GFN1-xTB (tight binding) gives Al₃GaPAs₂Sb in Cm a V/N of 22.9 Å³/atom.
MACE-MPA-0 (machine-learned potential) predicts that zinc-blende InP has a V/N of 26.7 Å³/atom. In experiments on it, the volume is 25.03 Å³/atom (diffraction).
LDA predicts that ordered Sc₀.₅In₀.₅N in P4/mmm has a V/N of 11.7 Å³/atom.
r2SCAN+D3(BJ) predicts that Al₅InGa₂Te₃Se₅ in Pm has a V/N of 27.8 Å³/atom.
EAM (force field) predicts that Co2PdNi in R-3m has a V/N of 12.2 Å³/atom.
PBE predicts that B1 LuN has a V/N of 13.4 Å³/atom. As measured, it has a volume of 13.53 Å³/atom (diffraction).
LDA predicts that In₃P₂As in P3m1 has a V/N of 25.9 Å³/atom.
PBE predicts that wurtzite InN in P6₃mc has a V/N of 16.0 Å³/atom. Measurements on it find a volume of 15.39 Å³/atom (diffraction).